{"compound": "MgHgZn3S5", "space_group": "R3m", "method": "DFT (LDA)", "calculated energy band gap [eV]": 0.78}
{"compound": "W", "system": "(111) surface, 5.5 Å thick film", "method": "revPBE", "calculated energy band gap [eV]": 0.00, "expt.": "bulk W (Im-3m): band gap 0 eV (a metal, no gap)"}
{"compound": "PdCoOSe", "space_group": "R3m", "system": "(11-20) surface, 6.3 Å film", "method": "DFT (LDA)", "calculated energy band gap [eV]": 0.00}
{"compound": "rhombohedral Bi2Se3", "space_group": "R-3m", "system": "sheet, 2 layers", "method": "r²SCAN+D3(BJ)", "calculated energy band gap [eV]": 0.74, "expt.": "Bi2Se3 (tetradymite-type, 6 quintuple layers, R-3m): optical gap 0.5 eV (few layers, film, 6 layers, optical absorption)"}
{"compound": "Sr2HfZrO6", "space_group": "C2/m", "method": "HSE06@PBE", "calculated energy band gap [eV]": 5.58}
{"compound": "Ga3P2As", "space_group": "P3m1", "method": "HSE06@PBE", "calculated energy band gap [eV]": 2.02}
{"compound": "Bi2O2Te", "space_group": "I4/mmm", "system": "(100) surface, 5.9 Å thick film", "method": "DFT (LDA)", "calculated energy band gap [eV]": 0.00}
{"compound": "MoGeSi", "space_group": "Cmmm", "system": "(100) surface, 9.3 Å thick film", "method": "DFT-PBEsol", "calculated energy band gap [eV]": 0.00}